Simulation summary

CoMn2O6 [#162]; rVV10 (remark: doubtful); c44: 9.23 GPa; ν (Hill average): 0.278
Al2AsInP2 [#8], (0 1 0) face, 10.0 Å slab; DFT-r2SCAN; ionization potential (IP): 5.72 eV
In2Te, (110) thin film, ~12 Å thick, outermost In replaced by Ag; DFT-PBEsol; electronic density of states near the Fermi level (within about 0.2 eV): 0.184 states/eV per atom
GeO4Ti [#18], neutral O vacancy (V_O) (next to 2 Ge and 1 Ti), 24-atom supercell, referenced to the pure elements; MACE-MPA-0 (machine-learned potential); E_form: 3.63 eV
BaSrAl4O8 [P1]; DFT-r2SCAN; bulk modulus B: 86 GPa
RhPd8 [I4/mmm]; r2SCAN+SOC; electronic density of states near the Fermi level (within about 0.4 eV): 1.725 states/eV per atom
Au6CuPd [#123], neutral Cu self-interstitial (Cu_i), 32 atoms per supercell; DFT-HSE06; electronic density of states near the Fermi level (within about 0.4 eV): 0.233 states/eV per atom
Pb4SnSe4Te [R-3m]; DFT-r2SCAN; calculated E_gap: 0.48 eV [expt.: Pb4SnSe4Te (alloy, Fm-3m): band gap 0.14 eV (300 K, handbook value)]
fluorite CaF2; PBEsol+D3; calculated E_gap: 7.26 eV [expt.: band gap 12.0 eV (fluorite)]
Na2PuCl6 [C2/m]; DFT-PBEsol; total magnetic moment per atom: 0.44 Bohr magnetons per atom
Ta6WC7 [C2/m]; DFT-r2SCAN; electronic density of states near the Fermi level (within about 0.4 eV): 0.332 states/eV per atom
Nb4O12Sr3 [#204], neutral antisite Sr on the Nb sublattice (Sr_Nb), 38 atoms per supercell; optB88-vdW; electronic density of states near the Fermi level (within about 0.4 eV): 0.083 states/eV per atom
GaGe2Ni2 [#59]; OFR2 (remark: doubtful: it includes the strain energy of another functional's geometry); ΔHf: -0.21 eV per atom
Bi2Hf6Si [#157]; DFT-r2SCAN; unit-cell parameter a: 7.560 angstrom; lattice parameter c: 3.916 angstrom
Ge2HfTaV2 [#99], Sc substitutional on Hf (Sc_Hf), sublattice concentration 1/4; r2SCAN+D3(BJ)-ATM; electronic density of states near the Fermi level (within about 0.4 eV): 0.419 states/eV per atom
YNbO4 [P2/c], neutral Nb interstitial, 24-atom cell; WC; total spin magnetic moment of the cell: 0.985 μB; highest spin moment of any atom: 0.373 μB
Hg3S2Se2Zn [#35], Bi substitutional on Zn (Bi_Zn), sublattice concentration 1/4; DFT-PBEsol; calculated largest eigenvalue gap in the neighborhood of the Fermi level: 0.307 eV; calculated energy separation between the highest filled and lowest empty states: 0.000 eV
Cd2SeTe [Cm], Al substituting for Cd (site 3 of 4), 1 in 16; DFT-HSE06; substitutional energy: 0.84 eV
LaPtGa2, (001) film, about 9 Å thick (on the ordered crystal's own axes), with Al for the outermost Ga; DFT-HSE06; electronic density of states near the Fermi level (within about 0.2 eV): 0.736 states/eV per atom
MoNbSe8Ti2 [#1], Sb substitutional on Se (Sb_Se) (site 1 of 4), sublattice concentration 1/32; DFT (LDA); electronic density of states near the Fermi level (within about 0.4 eV): 0.566 states/eV per atom
AuLi2Sn2 [#70]; DFT-PBEsol; electronic density of states near the Fermi level (within about 0.4 eV): 0.256 states/eV per atom
Sc4Bi2O [I4/mmm], (100) surface, 10.7 Å film; DFT-r2SCAN; work function Φ: 3.45 eV
F2MnS2Sr2 [#115], neutral Sr vacancy (V_Sr), 28-atom supercell, referenced to the pure elements; DFT-HSE06 (remark: doubtful: it includes the strain energy of another functional's geometry); E_form: 8.75 eV
Sn3Ge5Si4 [Cm], neutral Sn-on-Si antisite (next to 1 Ge and 3 Sn), 36-atom cell; DFT (LDA); calculated energy separation between the highest filled and lowest empty states: 0.000 eV